First-principles data

MACE-MPA-0 (machine-learned potential) gives Mg1 N1 Sc3 in Cmmm a bulk modulus of 81 GPa.

DFT-LDA gives C1 F1 I3 in Pnma (external pressure of 6 GPa) a hole mass (harmonic mean over directions) of 0.797 m_e.

MACE-MPA-0 (machine-learned potential) predicts that Ta1 W2 in Fd-3m has a volume of 17.4 Å³/atom.

r2SCAN meta-GGA predicts that Cu2InGaTe4 in Pmm2 has a volume of 28.8 Å³/atom.

r2SCAN+rVV10 gives Bi1 Cu1 Sn1 in I4mm (remark: doubtful) a mean Fermi velocity of 8.838 10⁵ m/s.

As measured, SiC (R3m) has a volume of 10.33 Å³/atom (diffraction). GFN1-xTB (tight binding) gives silicon carbide in P4<sub>1</sub>22 a volume of 11.6 Å³/atom.

HSE06+D3 predicts that C9H8BrNS in P-1 (remark: doubtful: the cell's symmetry or starting geometry may have kept it from a lower structure) has a lattice constant a of 7.497 Å, a lattice constant b of 7.947 Å, a lattice constant c of 9.593 Å and a density of 1.710 g/cm³.

PBEsol0 gives Pb3SSe2 in P-3m1 a calculated band gap of 1.19 eV.

Experiment gives unstrained CsPbCl3 (Pm-3m) a volume of 35.22 Å³/atom (diffraction). GGA-PBEsol predicts that cubic cesium lead chloride in Pm-3m ((001) in-plane biaxial strain of +1%) has a volume of 36.0 Å³/atom.

HSEsol gives Co5 Cu4 Ni1 in P3m1 a volume of 11.2 Å³/atom.

optPBE-vdW predicts that Pb4STe3 in P4/mmm (+2% uniaxial strain along [001]) has a volume of 34.6 Å³/atom.

GGA-PBEsol gives Rh3VAs4 in Pm a volume of 15.2 Å³/atom.

GGA-PBEsol gives lithium hexafluoroantimonate in Fm-3m a shear modulus (Hill average) of 16.40 GPa, a Young's modulus (Hill average) of 42.12 GPa, an elastic constant C11 of 60.72 GPa, an elastic constant C12 of 18.39 GPa and an elastic constant C44 of 13.82 GPa.

LAK predicts that C2 Hf1 Ta1 in C2/m (remark: doubtful: it includes the strain energy of another functional's geometry) has a formation energy of -0.90 eV/atom.

When C10H6Cl2CuI4N2 (P-1) is measured, the volume is 18.06 Å³/atom (293 K, diffraction). r2SCAN+D3(BJ) predicts that C<sub>10</sub>H<sub>6</sub>Cl<sub>2</sub>CuI<sub>4</sub>N<sub>2</sub> in P-1 has a volume of 17.7 Å³/atom.

Experimentally, LiTaO3 (R3c) at ambient pressure has a band gap of 4.7 eV. PBEsol0 predicts that lithium tantalate in Pnma (external pressure of 3 GPa) has a calculated band gap of 4.97 eV.

r2SCAN meta-GGA gives Se2 Te1 Zn3 in P3m1 a calculated smallest direct gap of 1.044 eV.

GGA-PBEsol gives RhAsS in Pmn21 (on the lattice of CoAsS) an onset of strong absorption (10 per μm) of 1.550 eV, a reflectance at 589 nm of 45.58 %, a refractive index at 589 nm of 4.823, an extinction coefficient at 589 nm of 1.243, a refractive index at 193 nm of 2.032 and an extinction coefficient at 193 nm of 2.483.

TM gives As2 Mg6 Mn1 in P-62m (uniaxially strained by +1.5% along [0001]) a magnetic moment of 0.43 μB/atom.

As measured, TaCo2 (P63/mmc) has a = 4.797, c = 7.827 Å (α, MgZn2 type, X-ray diffraction). As measured, TaCo2 (α, MgZn2 type, P63/mmc) has a density of 12.73 g/cm³ (X-ray density, X-ray diffraction). r2SCAN meta-GGA gives C14 TaCo2 in P63/mmc a lattice constant a of 4.711 Å, a lattice constant c of 7.706 Å, a density of 13.40 g/cm³, a mean distance to the nearest neighbour of 2.482 Å, a shortest distance from Co to its first shell of neighbours of 2.346 Å and a longest distance from Co to its first shell of neighbours of 2.365 Å.

r2SCAN meta-GGA predicts that NbS2 in I41/a has a calculated smallest direct gap of 0.336 eV.

TM gives HfGeW2Si2 in Amm2 a density of states within about 0.2 eV of the Fermi level of 0.452 states/eV per atom.

GGA-PBEsol gives Al2 Hf5 N3 in R-3m a density of states within about 0.2 eV of the Fermi level of 0.341 states/eV per atom, a shear modulus (Hill average) of 125.5 GPa, a Young's modulus (Hill average) of 305.4 GPa, an elastic constant C11 of 348.4 GPa, an elastic constant C12 of 90.74 GPa and an elastic constant C13 of 110.6 GPa.

GGA-PBEsol predicts that KBaP in F-43m (+1.2% biaxial strain in the (110) plane) has an energy relative to the unstrained cell of 1.174 meV/atom and a mean in-plane stress, positive in tension of 0.518 GPa.